Calculated properties

Compound & Symmetry & Case & Theory & Remark & Result & experiment \\
\hline
Ge & - & - & MS2 & doubtful: it includes the strain energy of another functional's geometry & total energy with respect to the P43212 structure -127.2 meV/atom & - \\
pyrite-type CdSe$_{2}$ & - & +2% biaxial strain in (001), no Poisson relaxation & PBE & - & calculated electronic band gap 0.7 eV & - \\
ordered In$_{0.25}$Ga$_{0.25}$Al$_{0.5}$N & No. 6 & +0.75% strain applied along the [100] axis & PBEsol & - & ε(0) 10 & - \\
MgZnO2 & Pmn21 & - & SevenNet-0 (machine-learned potential) & - & relative energy E$_{rel}$ (reference: Pm ordering) -1.314 meV/atom & - \\
ScGa$_{2}$AlO$_{6}$ & No. 146 & R3 ordering, 54% unlike pairs & SevenNet-l3i5 (machine-learned potential) & - & compression modulus 192 GPa & - \\
PtZrS$_{4}$ & - & two-dimensional structure, lattice fixed to that of HfZrS$_{4}$ & LDA & - & calculated electronic band gap 1.2 eV & - \\
TiSnPt$_{2}$S$_{8}$ & No. 12 & under biaxial strain of +1.2% in the (001) plane & GFN1-xTB (tight binding) & doubtful: it relaxed to a cell whose proportions differ from the given one's by over 8% & mean atomic volume 19 Å^3/atom & - \\
Ga$_{2}$AlN$_{3}$ & No. 71 & +0.5% strain applied along the [001] axis & r2SCAN & - & hole eff. mass (directional harmonic avg.) 0.593 m_0; energy difference ΔE with respect to the unstrained lattice 0.356 meV/atom; uniaxial tensile stress (negative in compression) 2.248 GPa & - \\
AgO & No. 160 & - & MACE-MPA-0 (machine-learned potential) & - & mean atomic volume 17 Å^3/atom & AgO (C2/c): volume = 13.31 Å³/atom (diffraction) \\
Ti$_{2}$CN & No. 166 & +3% strain applied along the [1-100] axis & GFN1-xTB (tight binding) & - & mean atomic volume 10 Å^3/atom & - \\
KLaHf2O6 & Amm2 & - & SCAN & - & effective mass of electrons 0.62 m_0 & - \\
ordered Si$_{0.125}$Ge$_{0.875}$ & No. 25 & +1% biaxial strain in (001), no Poisson relaxation & PBE & - & energy difference ΔE with respect to the unstrained lattice 2.324 meV/atom; mean in-plane stress (negative in compression) 1.570 GPa & - \\
Na$_{6}$SbBi & No. 187 & +2% strain applied along the [0001] axis & PBEsol & - & mean atomic volume 30 Å^3/atom & - \\
δ-GaSe & P63mc & -0.5% uniaxial strain along [11-20] & LDA & - & calculated electronic band gap 0.8 eV & GaSe (P63mc): band gap = 2.3 eV (film, 3 layers, 77 K, scanning tunnelling spectroscopy) \\
VPtSSe$_{3}$ & No. 156 & - & PBEsol+D3(BJ)-ATM & - & formation energy -0.5 eV atom⁻¹ & - \\
wurtzite AlAs & P63mc & - & PBEsol & - & second-order elastic constant C$_{33}$ 146.8 GPa; second-order elastic constant C$_{44}$ 31.01 GPa; Poisson's ratio (Hill) 0.276; Vickers hardness (empirical model) 5.740 GPa; v$_{L}$ (polycrystal) 5.772 km/s; isotropic aggregate V$_{S}$ 3.209 km/s & AlAs (F-43m): longitudinal speed of sound = 5.7 km/s (approximate, derived from GaAs/AlAs superlattice line frequencies with elastic model, along growth axis, Raman folded acoustic phonons); AlAs (zincblende, F-43m): Poisson's ratio = 0.3, Vickers hardness = 5 GPa \\